[PBEsol] Yb3AuIn3Ge2 [P-62m]: mean atomic volume = 22 A^3/atom; vs lab value: volume 22.77 Å³/atom (293 K, diffraction)
[r2SCAN] orthorhombic HfTiTa₂Si₂ [Fmm2, no. 42]: mean atomic volume = 17 A^3/atom
[r2SCAN] monoclinic Ag₂AlGaS₄ [C2, no. 5]: mean atomic volume = 21 A^3/atom
[PBEsol] orthorhombic BaIr₂Sn₂ [Fddd, no. 70]: mean atomic volume = 25 A^3/atom
[r2SCAN+rVV10] orthorhombic Co₂WSiGe [Cmcm, no. 63]: mean atomic volume = 13 A^3/atom
[r2SCAN] orthorhombic GeTiO₄ [Pmmm, no. 47]: mean atomic volume = 10 A^3/atom
[r2SCAN] Ta2NbV3Ge4 [Amm2]: mean atomic volume = 15 A^3/atom
[SevenNet-0 (machine-learned potential)] orthorhombic AgPS [Pnma, no. 62]: mean atomic volume = 22 A^3/atom
[PBEsol] cubic ordered FeSi₀.₇₅Ge₀.₂₅ [Im3̄m, no. 229]: mean atomic volume = 11 A^3/atom
[PET-OMAD-S (machine-learned potential)] monoclinic Ag₄SnSiS₂Te₄ [Cm, no. 8]: mean atomic volume = 27 A^3/atom
[PBEsol] hexagonal In₃CuAl₃Ge₂ [P6̄2m, no. 189]: mean atomic volume = 19 A^3/atom
[r2SCAN] rhombohedral CdZn₃Se₃Te [R3m, no. 160]: mean atomic volume = 25 A^3/atom